* Ni2O3 (nickel(III) oxide) (space group R-3): r2SCAN+U maximum local magnetic moment 1.55 μ_B, saturation magnetization 0.51 T, energy of the lowest non-ferromagnetic order relative to the ferromagnetic state 4 meV per magnetic atom
* C2 Ca1 Mn1 Y1 (space group Pnma): r2SCAN maximum local magnetic moment 1.08 μ_B, saturation magnetization 0.00 T, magnitude of the spin polarisation P at the Fermi energy 0.00 %, energy of the lowest non-ferromagnetic order relative to the ferromagnetic state -25 meV per magnetic atom
* Li5 O4 Ru1 (space group C2/m): r2SCAN maximum local magnetic moment 1.70 μ_B, saturation magnetization 0.00 T, energy of the lowest non-ferromagnetic order relative to the ferromagnetic state -8 meV per magnetic atom
* Y3O5 (space group C2): r2SCAN (remark: the magnetic order is undecided) maximum local magnetic moment 0.32 μ_B, saturation magnetization 0.02 T, energy of the lowest non-ferromagnetic order relative to the ferromagnetic state 0.0 meV per magnetic atom
* Hf1 Si1 Y2 (space group I4/mmm): r2SCAN maximum local magnetic moment 0.38 μ_B, saturation magnetization 0.00 T, magnitude of the spin polarisation P at the Fermi energy 0.00 %, energy of the lowest non-ferromagnetic order relative to the ferromagnetic state -10 meV per magnetic atom
* rock-salt MnN (space group Fm-3m): r2SCAN maximum local magnetic moment 3.30 μ_B, saturation magnetization 0.00 T, magnitude of the spin polarisation P at the Fermi energy 0.00 %, energy of the lowest non-ferromagnetic order relative to the ferromagnetic state -121 meV per magnetic atom; vs observed: MnN (theta-MnN, tetragonally distorted NaCl type, I4/mmm): ordered moment 3.3 μB (for Mn, 300 K, neutron powder diffraction)
* Mg1 O4 Ti3 (space group R3): r2SCAN+U (remark: the magnetic order is undecided) maximum local magnetic moment 0.67 μ_B, saturation magnetization 0.01 T, magnitude of the spin polarisation P at the Fermi energy 23 %
* Al2 B6 Mn1 (space group R-3m): r2SCAN maximum local magnetic moment 3.39 μ_B, saturation magnetization 0.00 T, magnitude of the spin polarisation P at the Fermi energy 0.00 %, energy of the lowest non-ferromagnetic order relative to the ferromagnetic state -89 meV per magnetic atom
* NiMnS2 (space group R3m): r2SCAN+rVV10 maximum local magnetic moment 3.77 μ_B, saturation magnetization 0.02 T, magnitude of the spin polarisation P at the Fermi energy 35 %, energy of the lowest non-ferromagnetic order relative to the ferromagnetic state -53 meV per magnetic atom
* Ni2O(SO4)2·9H2O (space group P1): r2SCAN+rVV10 maximum local magnetic moment 1.70 μ_B, saturation magnetization 0.14 T
* N6 Sr3 Ti2 V1 (space group Pmmn): PBEsol maximum local magnetic moment 0.28 μ_B, saturation magnetization 0.00 T, magnitude of the spin polarisation P at the Fermi energy 0.00 %, energy of the lowest non-ferromagnetic order relative to the ferromagnetic state -6 meV per magnetic atom
* Cr5 In3 Si2 (space group P-1): r2SCAN maximum local magnetic moment 3.15 μ_B, saturation magnetization 0.00 T, magnitude of the spin polarisation P at the Fermi energy 0.00 %